Computed values

Task: estimate the MACE-MPA-0 (machine-learned potential) result for CoGaIrSc (F-43m).
Answer: volume 14.5 Å³ per atom

Task: estimate the PET-OMat-S (machine-learned potential) result for RhTa (P21/m).
Answer: volume 16.1 Å³ per atom

Q: What does MS0 give for HfCo2Si2 (I4/mmm)?
A: The volume is 12.9 Å³ per atom.

Q: What does mBEEF give for BiOSbSr4 (I4mm)?
A: The volume is 31.9 Å³ per atom.

Task: estimate the PBEsol+D3(BJ)-ATM result for YNbO4 (yttrium orthoniobate) (F-43m).
Answer: volume 31.6 Å³ per atom
In experiments on YNbO4 (C2/c), the volume is 12.22 Å³/atom (diffraction).

Task: estimate the DFT (r2SCAN) result for BN (Fm-3m).
Answer: volume 5.3 Å³ per atom
Measurements on BN (F-43m) find a volume of 5.91 Å³/atom (diffraction).

Task: estimate the SevenNet-l3i5 (machine-learned potential) result for TiPt2Ni (I4/mmm).
Answer: volume 14.3 Å³ per atom

Task: estimate the hybrid DFT (HSE06) result for Ag2CuNiTi2Zn2 (P-4m2).
Answer: volume 14.6 Å³ per atom

Task: estimate the PET-OMat-S (machine-learned potential) result for wurtzite cadmium(II) selenide (pressure: 4 GPa).
Answer: volume 27.7 Å³ per atom
In experiments on CdSe (P63mc) at ambient pressure, the volume is 28.05 Å³/atom (diffraction).

Task: estimate the DFT (r2SCAN) result for GeInSb (P63mc).
Answer: volume 26.6 Å³ per atom

Q: What does hybrid DFT (HSE06) give for Cu2InSn4 (R-3m) (under biaxial strain of +2% in the (11-20) plane)?
A: The volume is 23.6 Å³ per atom.

Task: estimate the DFT (LDA) result for MgNi2B2 (I4/mmm).
Answer: volume 9.5 Å³ per atom

Task: estimate the rVV10 result for Ga2In2SeTe5 (Cm).
Answer: volume 32.4 Å³ per atom

Task: estimate the r2SCAN50 result for Ga2Al2BAs5 (R3m) (+1% biaxial strain in the (10-10) plane).
Answer: volume 20.8 Å³ per atom

Q: What does DFT-PBEsol give for AlB5N6 (P3m1) (at 5 GPa)?
A: The volume is 6.5 Å³ per atom.

Q: What does DFT-PBEsol give for ScIrNiIn (F-43m)?
A: The volume is 15.7 Å³ per atom.

Q: What does PET-OMAD-S (machine-learned potential) give for ordered Hf0.5Zr1.5Hg (P4mm)?
A: The volume is 21.5 Å³ per atom.

Task: estimate the HSEsol result for As4CuRe3V4 (I4mm).
Answer: volume 13.8 Å³ per atom

Task: estimate the PET-OMAD-S (machine-learned potential) result for GaAlAsSb (Pmm2) (-1.5% biaxial strain in the (001) plane).
Answer: volume 25.3 Å³ per atom

Q: What does DFT-PBEsol give for C54 Al2Ru (uniaxial [010] strain of +1.5%)?
A: The volume is 13.8 Å³ per atom.

Task: estimate the DFT (r2SCAN) result for MgLaPd2Al (I-4m2).
Answer: volume 20.6 Å³ per atom

Task: estimate the PET-OMat-S (machine-learned potential) result for MgSe2Sn3Te2 (R3m).
Answer: volume 29.0 Å³ per atom

Task: estimate the PET-OMAD-S (machine-learned potential) result for AlGa2Ni2 (P-3m1) (under biaxial strain of +0.5% in the (0001) plane).
Answer: volume 13.6 Å³ per atom

Q: What does hybrid DFT (HSE06) give for Ruddlesden-Popper distrontium titanate (I4/mmm)?
A: The volume is 13.6 Å³ per atom.
When it is measured, the volume is 13.58 Å³/atom (diffraction).

Q: What does r2SCAN+D3(BJ)-ATM give for ordered CdSe0.5Te0.5 (P-4m2)?
A: The volume is 31.5 Å³ per atom.

Task: estimate the PET-MAD-S 1.6 (machine-learned potential) result for K2NiF4-type rubidium tetrafluorozincate.
Answer: volume 16.6 Å³ per atom

Task: estimate the DFT-PBEsol result for CaGe2Zn2 (C2/m).
Answer: volume 18.8 Å³ per atom
In the lab, CaGe2Zn2 (I4/mmm) shows a volume of 19.23 Å³/atom (diffraction).

Q: What does DFT (r2SCAN) give for GePdTi (P-62m)?
A: The volume is 15.5 Å³ per atom.
Measurements on it find a volume of 15.52 Å³/atom (293 K, diffraction).

Task: estimate the MACE-MPA-0 (machine-learned potential) result for Al2Co2Ge (P-3m1).
Answer: volume 13.5 Å³ per atom

Q: What does SevenNet-l3i5 (machine-learned potential) give for Li2Te (dilithium telluride) (P4/nmm)?
A: The volume is 21.6 Å³ per atom.
When Li2Te (Fm-3m) is measured, the volume is 22.93 Å³/atom (diffraction).

Task: estimate the DFT (LDA) result for AsBiSc2 (P63/mmc) (pressure: 1.5 GPa).
Answer: volume 21.8 Å³ per atom

Task: estimate the HSEsol result for Mg2Mn2S3Te (Pm).
Answer: volume 21.3 Å³ per atom